DFT (r2SCAN) gives NdNaO2 [I41/amd, tetragonal] an enthalpy of formation of -2.9 eV/atom. DFT (r2SCAN) gives shandite-type Sn2Ni3S2 [R-3m, rhombohedral] an enthalpy of formation of -0.4 eV/atom. DFT (r2SCAN) predicts that Co2Ba6ON6 [R-3, rhombohedral] has an enthalpy of formation of -0.9 eV/atom. DFT (r2SCAN) gives PdNa2Se2 [Cmc21, orthorhombic] an enthalpy of formation of -1.0 eV/atom. DFT (r2SCAN) predicts that V2Ca2O7 [C2/m, monoclinic] has an enthalpy of formation of -3.0 eV/atom. When V2Ca2O7 (P-1) is measured, the formation enthalpy is -3088.6 kJ/mol (298 K). DFT (r2SCAN) predicts that defect chalcopyrite CdAl2S4 [I-4] has an enthalpy of formation of -1.2 eV/atom. r²SCAN+U predicts that Co6SrO11 [P63/mmc, hexagonal] has an enthalpy of formation of -1.4 eV/atom. DFT (r2SCAN) gives Li8SnO6 [R-3] an enthalpy of formation of -2.0 eV/atom. DFT (r2SCAN) predicts that GaCoNd3S7 [P63, hexagonal] has an enthalpy of formation of -1.8 eV/atom. DFT (r2SCAN) predicts that ordered Mg0.5Zn0.5O [Pna21, orthorhombic] has an enthalpy of formation of -2.3 eV/atom. DFT (r2SCAN) predicts that gamma-MnS has an enthalpy of formation of -1.1 eV/atom. In experiments on MnS (Fm-3m), the formation enthalpy is -214 kJ/mol (298 K, thermochemical tables). DFT (r2SCAN) gives Sr3MgSiN4 [Pnna] an enthalpy of formation of -1.1 eV/atom. DFT (r2SCAN) predicts that MgZrF6 [Fm-3m] has an enthalpy of formation of -4.0 eV/atom. DFT (r2SCAN) gives IrGd6O12 [R-3, rhombohedral] an enthalpy of formation of -3.1 eV/atom. r²SCAN+rVV10 predicts that CuC2S2O6F6 [P-1, triclinic] has an enthalpy of formation of -1.5 eV/atom. r²SCAN+U gives Fe2MgCu3O8 [R-3m, rhombohedral] an enthalpy of formation of -1.4 eV/atom.